Relaxed structures from a DFT study of Cu on As's site in As2Se3 (C2/m)

They can include metastable forms and reference structures, such as a clean host or a free molecule. Learned potentials proposed many of the starting structures, and made any amorphous part.

A periodic cell (20 As and 30 Se atoms), relaxed in HSE06 with forces of up to 0.11 eV/Å left:
50
Lattice="-0.8078 0 9.4708 6.8407 -9.333 0.0162 6.8407 9.333 0.0162" pbc="T T T"
Se 4.965 -5.592 0.299
Se 4.991 -1.869 0.283
Se 11.818 0.017 0.322
Se 5.012 1.881 0.278
Se 5.005 5.616 0.294
As 9.546 -3.708 1.34
As 2.719 -1.873 1.307
As 9.539 0.023 1.33
As 2.722 1.89 1.321
As 9.524 3.744 1.319
Se 7.128 -7.463 2.743
Se 7.104 -3.733 2.731
Se 7.067 0.003 2.73
Se 7.062 3.738 2.75
Se 7.098 7.483 2.759
Se 3.437 -3.754 3.174
Se 10.275 -1.841 3.209
Se 3.48 -0.011 3.226
Se 10.259 1.875 3.181
Se 3.465 3.747 3.24
As 8.072 -5.592 4.088
As 8.048 -1.849 4.069
As 1.252 0 4.079
As 8.038 1.877 4.066
As 8.064 5.611 4.08
As 4.826 -5.591 5.438
As 4.786 -1.852 5.403
As 4.775 1.888 5.392
As 4.792 5.622 5.421
As 11.676 0.017 5.46
Se 9.417 -3.713 6.323
Se 2.568 -1.867 6.282
Se 9.442 0.01 6.301
Se 2.572 1.877 6.302
Se 9.431 3.732 6.291
Se 5.765 0.028 6.726
Se 5.754 3.751 6.746
Se 5.788 -7.452 6.787
Se 5.771 -3.725 6.765
Se 5.776 7.479 6.778
As 3.321 -3.714 8.163
As 10.158 -1.852 8.19
As 3.331 0.036 8.165
As 10.145 1.875 8.183
As 3.34 3.763 8.192
Se 7.879 -5.602 9.239
Se 7.872 -1.889 9.21
Se 1.045 0.033 9.21
Se 7.863 1.863 9.176
Se 7.87 5.634 9.201

A periodic cell (19 As, 1 Cu and 30 Se atoms, charge +4), relaxed in DD-RSH-CAM:
50
Lattice="-0.8078 0 9.4708 6.8407 -9.333 0.0162 6.8407 9.333 0.0162" pbc="T T T"
Se 4.998 -5.576 0.283
Se 5.043 5.586 0.323
Se 11.903 0.062 0.474
Se 5.14 -2.047 0.76
As 2.657 1.778 1.224
As 9.459 3.675 1.248
As 9.558 -3.641 1.262
As 2.646 -1.765 1.273
As 9.591 0.042 1.499
Se 7.422 -7.355 2.482
Se 7.16 -3.717 2.74
Se 7.047 0.026 2.663
Se 7.085 3.758 2.722
Se 7.157 7.374 2.868
Se 3.478 -0.005 3.141
Se 10.269 -1.773 3.192
Se 3.6 -3.827 3.327
Se 10.197 1.867 3.266
Se 3.57 3.877 3.361
As 8.078 -5.601 4.07
As 8.015 -1.803 4.062
As 7.944 1.85 4.07
As 1.383 -0.163 4.238
As 8.074 5.537 4.156
As 4.557 -2.249 4.932
As 4.522 2.358 5.062
As 4.839 5.873 5.409
As 4.85 -5.738 5.464
As 11.791 0.063 5.574
Se 2.436 -1.799 6.072
Se 2.448 2.025 6.182
Se 9.435 -3.633 6.445
Se 9.523 -0.019 6.422
Se 9.44 3.698 6.432
Se 5.741 -3.757 6.507
Se 5.759 3.949 6.498
Se 5.872 7.568 6.915
Se 5.82 -7.451 6.987
Cu 3.067 0.098 7.466
As 3.265 -3.95 8.147
As 3.269 4.029 8.1
As 10.285 -1.707 8.285
As 10.241 1.815 8.277
Se 5.1 -0.857 8.378
Se 4.746 1.376 8.635
Se 7.883 -5.513 9.138
Se 7.941 -1.845 9.234
Se 1.069 -0.027 9.225
Se 7.856 1.926 9.212
Se 7.86 5.578 9.161

A periodic cell (19 As, 1 Cu and 30 Se atoms, charge +4), relaxed in DD-RSH-CAM with forces of up to 0.11 eV/Å left:
50
Lattice="-0.8078 0 9.4708 6.8407 -9.333 0.0162 6.8407 9.333 0.0162" pbc="T T T"
Se 5.047 -5.599 0.28
Se 5.082 5.55 0.282
Se 11.982 0.038 0.435
Se 5.107 -2.091 0.8
As 2.588 1.846 1.167
As 9.617 -3.59 1.287
As 2.605 -1.753 1.33
As 9.517 3.638 1.255
As 9.629 0.039 1.416
Se 7.371 -7.358 2.52
Se 7.099 0.028 2.575
Se 7.172 -3.691 2.658
Se 7.122 3.754 2.694
Se 7.152 7.364 2.855
Se 3.463 -0.034 3.123
Se 10.29 -1.806 3.18
Se 10.234 1.864 3.291
Se 3.59 -3.787 3.352
Se 3.562 3.854 3.351
As 8.054 -5.561 4.045
As 8.015 -1.803 4.003
As 7.972 1.838 4.037
As 1.386 -0.125 4.247
As 8.057 5.538 4.153
As 4.549 -2.198 4.955
As 4.499 2.303 5.029
As 4.839 -5.705 5.443
As 4.808 5.808 5.365
As 11.816 0.048 5.516
Se 2.439 -1.769 6.124
Se 2.39 2.014 6.114
Se 9.418 -3.642 6.433
Se 9.573 -0.038 6.397
Se 5.734 -3.726 6.509
Se 9.441 3.695 6.454
Se 5.702 3.882 6.5
Se 5.895 7.519 6.843
Se 5.85 -7.453 6.919
Cu 2.985 0.177 7.564
As 3.239 4.002 8.067
As 3.27 -3.961 8.172
As 10.306 1.798 8.246
As 10.388 -1.725 8.254
Se 5.064 -0.712 8.562
Se 7.841 -5.513 9.141
Se 4.538 1.477 9.069
Se 8.02 -1.817 9.212
Se 0.995 -0.026 9.239
Se 7.919 1.869 9.217
Se 7.859 5.513 9.183

A periodic cell (19 As, 1 Cu and 30 Se atoms), relaxed in DD-RSH-CAM:
50
Lattice="-0.8078 0 9.4708 6.8407 -9.333 0.0162 6.8407 9.333 0.0162" pbc="T T T"
Se 4.957 -1.806 0.113
Se 5.062 -5.513 0.157
Se 11.881 0.034 0.368
Se 5.021 5.635 0.393
Se 5.123 1.963 0.474
As 2.749 -1.782 1.243
As 9.544 -3.722 1.259
As 9.306 3.702 1.299
As 9.627 -0.026 1.401
As 2.851 1.934 1.37
Se 7.177 3.693 2.643
Se 7.066 -7.433 2.666
Se 6.98 -3.724 2.712
Se 7.063 -0.079 2.685
Se 7.148 7.557 2.873
Se 10.259 -1.907 3.229
Se 3.508 0.063 3.173
Se 10.251 1.794 3.263
Se 3.364 3.756 3.254
Se 3.524 -3.759 3.378
As 7.976 1.846 4.012
As 7.945 -5.618 4.059
As 8.003 -1.898 4.068
As 1.263 0.118 4.076
As 8.185 5.873 4.39
As 4.587 -2.089 5.032
As 4.719 -5.692 5.364
As 11.643 -0.033 5.41
As 4.871 1.887 5.466
As 4.936 5.557 5.46
Se 2.406 -1.867 6.026
Se 9.351 3.634 6.319
Se 9.541 -3.768 6.354
Se 9.442 -0.056 6.357
Se 2.669 1.794 6.441
Se 5.617 -3.745 6.606
Se 5.753 -7.514 6.765
Se 5.908 3.719 6.823
Se 5.851 7.465 6.756
Se 5.428 0.006 6.87
As 3.29 -3.837 8.125
As 10.171 -1.884 8.098
Cu 3.41 0.072 8.118
As 10.246 1.881 8.247
As 3.527 3.703 8.35
Se 7.918 -1.871 9.126
Se 1.242 -0.036 9.145
Se 8 -5.62 9.158
Se 7.882 1.859 9.24
Se 7.791 5.575 9.252

A periodic cell (19 As, 1 Cu and 30 Se atoms), relaxed in DD-RSH-CAM:
50
Lattice="-0.8078 0 9.4708 6.8407 -9.333 0.0162 6.8407 9.333 0.0162" pbc="T T T"
Se 5.068 -5.564 0.203
Se 5.024 -1.849 0.164
Se 5.073 1.969 0.345
Se 5.005 5.634 0.348
Se 11.844 0.024 0.379
As 9.541 -3.746 1.297
As 2.791 -1.774 1.284
As 2.764 1.88 1.262
As 9.566 -0.025 1.351
As 9.336 3.69 1.351
Se 7.16 3.674 2.65
Se 7.082 -7.433 2.714
Se 7.032 -3.752 2.674
Se 7.026 -0.075 2.673
Se 7.183 7.541 2.88
Se 10.231 -1.903 3.18
Se 3.537 0.08 3.178
Se 10.211 1.756 3.241
Se 3.412 3.766 3.183
Se 3.546 -3.765 3.352
As 7.978 -1.895 4.028
As 7.941 1.832 4.022
As 8.02 -5.59 4.059
As 1.291 0.115 4.089
As 8.247 5.86 4.385
As 4.676 -1.998 5.134
As 4.74 -5.644 5.376
As 11.687 -0.026 5.449
As 4.814 1.852 5.452
As 4.918 5.577 5.464
Se 2.462 -1.88 6.061
Se 9.521 -3.694 6.324
Se 9.468 -0.052 6.327
Se 9.383 3.639 6.319
Se 2.608 1.866 6.402
Se 5.679 -3.722 6.637
Se 5.748 -7.494 6.8
Se 5.507 -0.072 6.786
Se 5.822 3.72 6.836
Se 5.84 7.458 6.801
Cu 3.427 0.068 8.135
As 3.355 -3.815 8.23
As 10.159 -1.875 8.161
As 10.228 1.884 8.225
As 3.415 3.715 8.242
Se 7.889 -1.891 9.132
Se 7.912 -5.644 9.157
Se 1.163 -0.043 9.197
Se 7.855 1.881 9.234
Se 7.845 5.582 9.297

A periodic cell (19 As, 1 Cu and 30 Se atoms, charge -1, net moment 1 μB), relaxed in DD-RSH-CAM with forces of up to 0.10 eV/Å left:
50
Lattice="-0.8078 0 9.4708 6.8407 -9.333 0.0162 6.8407 9.333 0.0162" pbc="T T T"
Se 5.046 -5.612 0.264
Se 5.059 -1.968 0.289
Se 5.057 1.968 0.289
Se 5.043 5.611 0.266
Se 11.82 0 0.389
As 2.768 -1.855 1.302
As 2.765 1.857 1.301
As 9.394 -3.69 1.376
As 9.547 0.001 1.353
As 9.391 3.69 1.374
Se 7.134 -3.693 2.628
Se 6.995 -0.001 2.65
Se 7.135 3.69 2.626
Se 7.181 -7.464 2.842
Se 7.183 7.462 2.843
Se 10.2 -1.827 3.205
Se 3.565 -0.001 3.173
Se 10.2 1.824 3.205
Se 3.536 -3.767 3.28
Se 3.533 3.765 3.276
As 7.926 -1.861 4.005
As 7.926 1.86 4.005
As 1.328 0 4.106
As 8.251 -5.796 4.344
As 8.253 5.796 4.346
As 4.685 -1.915 5.242
As 4.684 1.913 5.245
As 4.792 -5.615 5.38
As 11.702 -0.001 5.449
As 4.792 5.613 5.381
Se 2.439 -1.911 6.099
Se 2.438 1.911 6.1
Se 9.43 -3.654 6.306
Se 9.486 -0.002 6.314
Se 9.431 3.653 6.307
Se 5.723 -3.702 6.655
Se 5.723 3.7 6.657
Se 5.818 -7.466 6.768
Se 5.393 0 6.77
Se 5.818 7.464 6.767
As 10.187 -1.88 8.185
As 10.19 1.878 8.185
As 3.382 -3.831 8.284
Cu 3.51 -0.001 8.339
As 3.381 3.828 8.285
Se 7.874 -5.604 9.247
Se 7.878 -1.893 9.163
Se 1.218 -0.003 9.201
Se 7.878 1.891 9.164
Se 7.875 5.6 9.246
